Simulation summary

compound; symmetry; method; remark; result; measured
MnBr2·2H2O; C2/m; r²SCAN+U+rVV10; -; highest phonon frequency 3662 cm-1; -
BaBiTaO6; P-31c; DFT (r2SCAN); -; highest phonon frequency 714 cm-1; -
MoN2F5; Immm; r²SCAN+U+rVV10; -; "highest phonon frequency 2413 cm-1; mean phonon frequency 338 cm-1; Debye temperature of the mean phonon frequency 648 K; widest phonon gap 1647 cm-1; zero point energy 62.8 meV/atom; isochoric specific heat at 298 K 0.744 J/(g K)"; -
tetragonal As₂BaNi₂; I4/mmm, tetragonal; DFT (r2SCAN); -; "highest phonon frequency 245 cm-1; mean phonon frequency 142 cm-1; Debye temperature of the mean phonon frequency 272 K; widest phonon gap 0 cm-1; zero point energy 26.3 meV/atom; isochoric specific heat at 298 K 0.294 J/(g K)"; As2BaNi2 (C2/m): Debye temperature 250 K (from the low-temperature heat capacity)
β′-molybdic anhydride; -; DFT (r2SCAN); -; "highest phonon frequency 1029 cm-1; mean phonon frequency 406 cm-1; Debye temperature of the mean phonon frequency 780 K; widest phonon gap 21 cm-1; zero point energy 75.6 meV/atom; isochoric specific heat at 298 K 0.502 J/(g K)"; MoO3 (Pnma): Debye temperature 340 K (calorimetric, specific heat)
N₂O₃Ti₃; Cmcm, orthorhombic; DFT (r2SCAN); -; "highest phonon frequency 839 cm-1; highest longitudinal phonon frequency at gamma 839 cm-1; mean phonon frequency 408 cm-1; Debye temperature of the mean phonon frequency 783 K; widest phonon gap 0 cm-1; zero point energy 75.9 meV/atom"; -
As₂Sr₂Zn; Cmc2₁, orthorhombic; r²SCAN+rVV10; -; "highest phonon frequency 223 cm-1; highest longitudinal phonon frequency at gamma 223 cm-1; mean phonon frequency 129 cm-1; Debye temperature of the mean phonon frequency 248 K; widest phonon gap 0 cm-1; zero point energy 24.0 meV/atom"; -
BaN₂Si; Cmce, orthorhombic; DFT (r2SCAN); -; "highest phonon frequency 1077 cm-1; mean phonon frequency 426 cm-1; Debye temperature of the mean phonon frequency 817 K; widest phonon gap 91 cm-1; zero point energy 79.2 meV/atom; isochoric specific heat at 298 K 0.359 J/(g K)"; -
Pd₃Ti₂; Cmcm, orthorhombic; DFT (r2SCAN); -; "highest phonon frequency 285 cm-1; mean phonon frequency 154 cm-1; Debye temperature of the mean phonon frequency 296 K; widest phonon gap 0 cm-1; zero point energy 28.7 meV/atom; isochoric specific heat at 298 K 0.285 J/(g K)"; -
Cr₃Mg₂NiS₈; R3̄m, rhombohedral; DFT (r2SCAN); may be too low, without LO-TO splitting; highest phonon frequency 412 cm-1; -
CdCu₂Se₂SnTe₂; Fmm2, orthorhombic; r²SCAN+rVV10; may be too low, without LO-TO splitting; highest phonon frequency 218 cm-1; -
BKN₂Na₂; I4/mmm, tetragonal; DFT (r2SCAN); -; "highest phonon frequency 1767 cm-1; highest longitudinal phonon frequency at gamma 1766 cm-1; mean phonon frequency 371 cm-1; Debye temperature of the mean phonon frequency 711 K; widest phonon gap 630 cm-1; zero point energy 68.9 meV/atom"; -
Cu₂NiO₄Sn; P2/m, monoclinic; r²SCAN+U; -; "highest phonon frequency 741 cm-1; highest longitudinal phonon frequency at gamma 718 cm-1; mean phonon frequency 334 cm-1; Debye temperature of the mean phonon frequency 641 K; widest phonon gap 43 cm-1; zero point energy 62.1 meV/atom"; -
Ca4PtO6; R-3c; DFT (r2SCAN); -; "highest phonon frequency 647 cm-1; highest longitudinal phonon frequency at gamma 647 cm-1; mean phonon frequency 316 cm-1; Debye temperature of the mean phonon frequency 605 K; widest phonon gap 34 cm-1; zero point energy 58.7 meV/atom"; -
BeCd₄Se₅; I4̄, tetragonal; r²SCAN+rVV10; -; "highest phonon frequency 463 cm-1; highest longitudinal phonon frequency at gamma 462 cm-1; mean phonon frequency 160 cm-1; Debye temperature of the mean phonon frequency 307 K; widest phonon gap 229 cm-1; zero point energy 29.7 meV/atom"; -
V2Si2O7; Fd-3m; r²SCAN+U; -; "highest phonon frequency 982 cm-1; mean phonon frequency 493 cm-1; Debye temperature of the mean phonon frequency 946 K; widest phonon gap 0 cm-1; zero point energy 91.7 meV/atom; isochoric specific heat at 298 K 0.646 J/(g K)"; -
Al₂BeS₄; I4̄2m, tetragonal; DFT (r2SCAN); -; "highest phonon frequency 586 cm-1; highest longitudinal phonon frequency at gamma 586 cm-1; mean phonon frequency 319 cm-1; Debye temperature of the mean phonon frequency 611 K; widest phonon gap 38 cm-1; zero point energy 59.2 meV/atom"; -
CsDyS2; P63/mmc; r²SCAN+rVV10; -; "highest phonon frequency 294 cm-1; highest longitudinal phonon frequency at gamma 294 cm-1; mean phonon frequency 154 cm-1; Debye temperature of the mean phonon frequency 295 K; widest phonon gap 34 cm-1; zero point energy 28.6 meV/atom"; -
MgSn2O5; Cmcm; DFT (r2SCAN); -; "highest phonon frequency 767 cm-1; highest longitudinal phonon frequency at gamma 766 cm-1; mean phonon frequency 376 cm-1; Debye temperature of the mean phonon frequency 721 K; widest phonon gap 0 cm-1; zero point energy 69.9 meV/atom"; -
H₆MgO₁₆S₄; P2₁/c, monoclinic; r²SCAN+rVV10; -; "highest phonon frequency 3137 cm-1; highest longitudinal phonon frequency at gamma 3137 cm-1; mean phonon frequency 772 cm-1; Debye temperature of the mean phonon frequency 1481 K; widest phonon gap 1284 cm-1; zero point energy 143.6 meV/atom"; -
americium(III) oxybromide (AmOBr); P4/nmm, tetragonal; r²SCAN+rVV10; may be too low, without LO-TO splitting; highest phonon frequency 498 cm-1; -
C5H5BF4KNO; Pbcm; r²SCAN+rVV10; -; "highest phonon frequency 3541 cm-1; highest longitudinal phonon frequency at gamma 3541 cm-1; mean phonon frequency 891 cm-1; Debye temperature of the mean phonon frequency 1708 K; widest phonon gap 1492 cm-1; zero point energy 165.6 meV/atom"; -
chromium diboride (CrB₂); P6₃/mmc, hexagonal; DFT (r2SCAN); -; "highest phonon frequency 1094 cm-1; mean phonon frequency 548 cm-1; Debye temperature of the mean phonon frequency 1052 K; widest phonon gap 0 cm-1; zero point energy 101.9 meV/atom; isochoric specific heat at 298 K 0.599 J/(g K)"; CrB2 (P6/mmm): Debye temperature 545 K (calorimetric, low-temperature specific heat)
Ni(dca)2 (NiC₄N₆); P4₂/mnm, tetragonal; DFT (r2SCAN); -; "highest phonon frequency 2353 cm-1; highest longitudinal phonon frequency at gamma 2353 cm-1; mean phonon frequency 661 cm-1; Debye temperature of the mean phonon frequency 1268 K; widest phonon gap 885 cm-1; zero point energy 122.9 meV/atom"; -
AgBaTe₃Y; Cmcm, orthorhombic; r²SCAN+rVV10; -; "highest phonon frequency 180 cm-1; highest longitudinal phonon frequency at gamma 180 cm-1; mean phonon frequency 96 cm-1; Debye temperature of the mean phonon frequency 185 K; widest phonon gap 0 cm-1; zero point energy 17.9 meV/atom"; -
Al₃OsU₂; P6₃/mmc, hexagonal; DFT (r2SCAN); -; "highest phonon frequency 427 cm-1; mean phonon frequency 189 cm-1; Debye temperature of the mean phonon frequency 362 K; widest phonon gap 41 cm-1; zero point energy 35.1 meV/atom; isochoric specific heat at 298 K 0.184 J/(g K)"; -
palladium(II) selenite (PdSeO₃); C2/m, monoclinic; r²SCAN+rVV10; -; "highest phonon frequency 832 cm-1; highest longitudinal phonon frequency at gamma 830 cm-1; mean phonon frequency 361 cm-1; Debye temperature of the mean phonon frequency 693 K; widest phonon gap 70 cm-1; zero point energy 67.2 meV/atom"; -
AgGeO₆Te; C2/c, monoclinic; DFT (r2SCAN); -; "highest phonon frequency 722 cm-1; highest longitudinal phonon frequency at gamma 721 cm-1; mean phonon frequency 393 cm-1; Debye temperature of the mean phonon frequency 753 K; widest phonon gap 54 cm-1; zero point energy 73.0 meV/atom"; -
Ba₂MoO₆Zn; Fm3̄m, cubic; DFT (r2SCAN); -; "highest phonon frequency 779 cm-1; mean phonon frequency 297 cm-1; Debye temperature of the mean phonon frequency 569 K; widest phonon gap 95 cm-1; zero point energy 55.2 meV/atom; isochoric specific heat at 298 K 0.384 J/(g K)"; -
FeLiMnO₄; Imma, orthorhombic; r²SCAN+U; -; "highest phonon frequency 682 cm-1; highest longitudinal phonon frequency at gamma 670 cm-1; mean phonon frequency 404 cm-1; Debye temperature of the mean phonon frequency 775 K; widest phonon gap 0 cm-1; zero point energy 75.2 meV/atom"; -
Ba₂O₆ScV; Fm3̄m, cubic; DFT (r2SCAN); -; "highest phonon frequency 755 cm-1; mean phonon frequency 302 cm-1; Debye temperature of the mean phonon frequency 580 K; widest phonon gap 110 cm-1; zero point energy 56.2 meV/atom; isochoric specific heat at 298 K 0.437 J/(g K)"; -
CoSnO3; R-3; r²SCAN+U; -; "highest phonon frequency 651 cm-1; mean phonon frequency 351 cm-1; Debye temperature of the mean phonon frequency 673 K; widest phonon gap 23 cm-1; zero point energy 65.2 meV/atom; isochoric specific heat at 298 K 0.427 J/(g K)"; -